With GGA-PBEsol, we obtain for KLiTe in P63/mmc a K_0 of 20 GPa. With GGA-PBEsol, we obtain for Nb3W3AlSn in #146 (remark: without LO-TO splitting) an ω_max(Γ) of 306 cm^-1. Calculations on In2Se in #63 (cell parameters taken from In2Te) with r2SCAN meta-GGA yield a lowest zone-center optical phonon frequency (negative if imaginary) of -46.35 cm^-1. Calculations on Na2In2OSe3 in #5 with r2SCAN+D4 yield a calculated direct band gap of 1.763 eV. With HLE16, we obtain for Li2Ba2PAs in #187 a hole eff. mass (directional harmonic avg.) of 0.492 m_0. With SOGGA, we obtain for Ca2HgP2 in #139 an elastic stiffness c11 of 80.41 GPa, an elastic stiffness c12 of 33.70 GPa, an elastic stiffness c13 of 5.40 GPa, an elastic stiffness c33 of 112.2 GPa and an elastic stiffness c44 of -1.30 GPa. As measured, BiSCl (Pnma) has a volume of 25.79 Å³/atom (diffraction). Calculations on BiSCl in #156 with HSE06+D3 yield an average volume per atom of 28.7 Å3/atom. With HISS+SOC, we obtain for L12 Pt3Al an average volume per atom of 14.4 Å3/atom. As measured, InNbO4 (P2/c) has a highest zone-centre phonon of 817 cm⁻¹ (powder, Raman spectroscopy). With r2SCAN meta-GGA, we obtain for InNbO4 in #63 (remark: without LO-TO splitting) an ω_max(Γ) of 905 cm^-1. Calculations on orthorhombic Li2NiO2 with GGA-PBEsol yield a lowest zone-center optical phonon frequency (negative if imaginary) of 262.3 cm^-1, an average κ_L at 300 K of 26.73 W m-1 K-1 and a Tr(κ_L)/3 at 300 K with zero isotopic mass variance of 27.71 W m-1 K-1. With WC, we obtain for ZrPtZn in #189 (cell parameters taken from ZrPtAl) an electronic density of states near the Fermi level (within about 0.2 eV) of 0.699 states/eV per atom. With DFT-LDA, we obtain for AlRh2NiC in #123 a formation energy of -0.27 eV atom⁻¹. Calculations on HfSeH2 in #166 (biaxially strained by -1% in the (0001) plane) with HSE06+D3 yield an average volume per atom of 12.4 Å3/atom. With HSEsol, we obtain for Si5C in #156 a calculated band gap of 0.00 eV. Calculations on TlGa3Al2N6 in #156 with HSE06 hybrid DFT yield a formation energy of -0.57 eV atom⁻¹. With r2SCAN+D3(BJ), we obtain for TiSnS4 in P-3m1 (+2.25% biaxial strain in the (0001) plane) an average volume per atom of 21.7 Å3/atom. Calculations on Sn3S2Se4 in #164 (biaxially strained by +3% in the (0001) plane) with rVV10 (remark: doubtful: it relaxed to a cell whose proportions differ from the given one's by over 8%) yield an E(ε) − E(0) of 13.40 meV/atom and a mean in-plane stress σ_∥ (positive = tensile) of 2.569 GPa. Calculations on Mg3CdS4 in P-43m with GGA-PBEsol yield an ε(0) of 7.2. As measured, unstrained SiC (R3m) has a volume of 10.33 Å³/atom (diffraction). With TPSS, we obtain for SiC in #12 (-3.6% axial strain in the [100] direction) an average volume per atom of 10.6 Å3/atom. Calculations on V5Ge in #65 with HSE06 hybrid DFT yield a lowest zone-center optical phonon frequency (negative if imaginary) of 139.3 cm^-1. With optB86b-vdW, we obtain for IrRhZnGa in #216 (biaxially strained by -3% in the (110) plane) an average volume per atom of 13.2 Å3/atom. With HSE06 hybrid DFT, we obtain for ordered ZrSe0.5S0.5 in #74 a K_0 of 93 GPa. With HISS, we obtain for PdAu2Zn2 in R-3m an electronic density of states near the Fermi level (within about 0.2 eV) of 0.180 states/eV per atom. With r2SCAN meta-GGA, we obtain for Mg2Y2Cu2As3P in #8 a hole eff. mass (directional harmonic avg.) of 0.280 m_0, a largest normal-mode wavenumber at the simulation cell's Brillouin-zone center of 337.6 cm^-1 and an energy relative to the composition-weighted average of MgYCuP2 and MgYCuAs2 in their P3m1 forms of 9.428 meV/atom. Calculations on W4Pd in #69 with GGA-PBEsol (remark: without LO-TO splitting) yield an ω_max(Γ) of 217 cm^-1. With GGA-PBEsol, we obtain for B5P2AsSb2 in #160 a calculated band gap of 0.27 eV. Measurements on Ba2LaRuO6 (P-1) at ambient pressure find a volume of 15.59 Å³/atom (diffraction). Calculations on Ba2LaRuO6 in P-1 (at 4 GPa) with PET-OMat-S (machine-learned potential) (remark: not the ground state) yield an average volume per atom of 15.6 Å3/atom. Calculations on La2CoNiO6 in R-3 (+2.4% shear strain between [11-20] and [1-100]) with HISS yield a magnetic moment of 0.30 μB/atom. Calculations on HfZrSnSe6 in P312 (-1.5% biaxial strain in the (0001) plane, other dimensions held) with DFT-LDA yield a calculated band gap of 0.00 eV. Calculations on CsRbCaCl2Br2 in I4mm with r2SCAN meta-GGA yield a formation energy of -2.41 eV atom⁻¹. Calculations on Mg2Zn3S4Se in #160 (cell parameters taken from Mg2Cd3S4Se) with PET-OMAD-S (machine-learned potential) (remark: without LO-TO splitting) yield an ω_max(Γ) of 339 cm^-1. With r2SCAN meta-GGA, we obtain for Ac2SeSTe in #156 an energy relative to the composition-weighted average of Ac2S2Te and Ac2Se2Te in their P-3m1 forms of 13.25 meV/atom.